Computed values

Task: estimate the MACE-MPA-0 (machine-learned potential) result for Mo2N (space group R-3m) (at a pressure of 4 GPa).
Answer: lowest zone-center optical phonon frequency (negative if imaginary) 130.2 cm⁻¹

Q: What does r2SCAN give for CuAuSrSi2 (space group I-4m2)?
A: The lowest zone-center optical phonon frequency (negative if imaginary) is 70.83 cm⁻¹.

Task: estimate the AM05 result for SrAuAs (space group P-6m2) (on the lattice of SrAuP).
Answer: lowest zone-center optical phonon frequency (negative if imaginary) 25.06 cm⁻¹

Q: What does r2SCAN give for Ga2HgPdLa (space group I-4m2)?
A: The lowest zone-center optical phonon frequency (negative if imaginary) is 38.72 cm⁻¹.

Task: estimate the HSE06 result for Bi3Pb2Zn2As (space group C2).
Answer: lowest zone-center optical phonon frequency (negative if imaginary) 29.22 cm⁻¹

Task: estimate the r2SCAN result for RhZrP (space group F-43m).
Answer: lowest zone-center optical phonon frequency (negative if imaginary) 231.0 cm⁻¹, lattice thermal conductivity at 300 K, averaged over x, y and z 18.80 W/mK and mean κ_lat of the monoisotopic crystal at T = 300 K 19.30 W/mK

Task: estimate the MACE-MPA-0 (machine-learned potential) result for CuNiSr2Sb2 (space group P-6m2) ((0001)-plane biaxial strain: -1.2%).
Answer: lowest zone-center optical phonon frequency (negative if imaginary) 61.35 cm⁻¹

Task: estimate the r2SCAN result for TiMoGe2Si2 (space group Amm2) (+1% uniaxial strain along [001]).
Answer: lowest zone-center optical phonon frequency (negative if imaginary) 136.7 cm⁻¹

Task: estimate the PBEsol result for CaSc2Se4 (space group I422) (on the lattice of CaAl2Se4).
Answer: lowest zone-center optical phonon frequency (negative if imaginary) 44.56 cm⁻¹

Q: What does HSE06 give for RhPt2Ga2 (space group P-3m1)?
A: The lowest zone-center optical phonon frequency (negative if imaginary) is 100.7 cm⁻¹.

Task: estimate the SevenNet-l3i5 (machine-learned potential) result for Al2Ru4NbTi (space group Pmm2).
Answer: lowest zone-center optical phonon frequency (negative if imaginary) 30.02 cm⁻¹

Q: What does r2SCAN give for Sn4Ni2Pd (space group R-3m) (at a pressure of 8 GPa)?
A: The lowest zone-center optical phonon frequency (negative if imaginary) is 91.53 cm⁻¹.

Q: What does r2SCAN give for SrNiTeO6 (space group P312) (+2.4% biaxial strain in the (0001) plane)?
A: The lowest zone-center optical phonon frequency (negative if imaginary) is 124.6 cm⁻¹, the mean clamped-ion dielectric constant is 4.923 and the direction-averaged n(0) is 2.219.

Task: estimate the r2SCAN result for Zn3Mg3Se5Te (space group P3m1).
Answer: lowest zone-center optical phonon frequency (negative if imaginary) 27.78 cm⁻¹

Experimentally, ZnSiAs2 (I-42d) has a thermal conductivity of 14 W/(m K) (300 K), a thermal conductivity of 14 W/(m K) (298 K) and a thermal conductivity of 0.14 W/(cm K) (300 K).
Q: What does r2SCAN give for chalcopyrite ZnSiAs2?
A: The lowest zone-center optical phonon frequency (negative if imaginary) is 81.23 cm⁻¹, the lattice thermal conductivity at 300 K, averaged over x, y and z is 21.89 W/mK, the in-plane (⊥ c) lattice thermal conductivity at 300 K is 21.92 W/mK, the lattice contribution to the c-axis thermal conductivity at 300 K is 21.83 W/mK and the mean κ_lat of the monoisotopic crystal at T = 300 K is 22.78 W/mK.

Task: estimate the r2SCAN result for LiSb3O4Cl2 (space group Amm2) ((100)-plane biaxial strain: +1%).
Answer: lowest zone-center optical phonon frequency (negative if imaginary) 74.08 cm⁻¹